Simulation summary

a tetragonal Hf2 Si2 W1(100) slab in P4/mbm (9.9 Å thin film) was studied in DFT-PBEsol, where its computed band-gap energy equals 0.0 eV.
Co4InSn4Pb3 in Amm2 was studied in DFT-HSE06, where its computed band-gap energy equals 0.0 eV.
Within DFT-PBEsol, a rhombohedral Na1 Nd1 Se2(11-20) slab in R-3m (6.3 Å thin film) is found to have a computed band-gap energy of 0.1 eV.
Within HSEsol, a tetragonal La1 Ni2 P1 Sn1(100) slab in P4/nmm (8.5 Å thin film) is found to have a computed band-gap energy of 0.0 eV.
a trigonal Au2 Mo1 Pd2(10-10) slab in P-3m1 (4.8 Å thin film) was studied in DFT-r2SCAN, where its computed band-gap energy equals 0.0 eV.
A (010)-cut slab of Ru2 Si1 (approximately 8 Å thick) was studied in optB88-vdW, where its computed band-gap energy equals 0.0 eV.
Within DFT-HSE06, monoclinic N8 Ti3 V1 Zr2 in Cm is found to have a computed band-gap energy of 0.0 eV.
a hexagonal As1 Pd1 Sr1(11-20) slab in P63/mmc (6.4 Å thin film) was studied in DFT-HSE06, where its computed band-gap energy equals 0.0 eV.
Within DFT-HSE06, CdSn2Se3 in I4/mmm is found to have a computed band-gap energy of 0.0 eV.
In the lab, BaCu2Se2 (Pnma) shows an optical gap of 1.8 eV (roughly, at room temperature, by optical transmission and diffuse reflectance, on a polycrystal). an orthorhombic BaCu2Se2(001) slab (10.6 Å thin film) was studied in HISS, where its computed band-gap energy equals 1.7 eV.
Within HISS, a tetragonal Mo2 Rh1 V3(101) slab in P4/mmm (8.6 Å thin film) is found to have a computed band-gap energy of 0.0 eV.
A (100)-cut slab of Ni1 Sc1 Sn1 (≈10 Å thick, Sn → Ge substitution at the outermost Sn sites) was studied in DFT-r2SCAN, where its computed band-gap energy equals 0.0 eV.
Within HSE06+D3, a two-dimensional (2D) nanosheet of monoclinic Au2 F8 Mg1 in C2/m (2L) is found to have a computed band-gap energy of 4.0 eV.
a monoclinic Be1 Hg5 Te6(010) slab in Cm (20.2 Å thin film) was studied in HSEsol, where its computed band-gap energy equals 0.9 eV.
The (001) surface of Zr3NbN3 in Cmcm (4.6 Å film) was studied in r2SCAN+SOC, where its computed band-gap energy equals 0.0 eV.
Experimentally, bulk Al (phase not stated) has a band gap of 0 eV (a metal, no gap). a rhombohedral Al(0001) slab in R-3m (14.0 Å thin film) was studied in DFT-HSE06, where its computed band-gap energy equals 0.0 eV.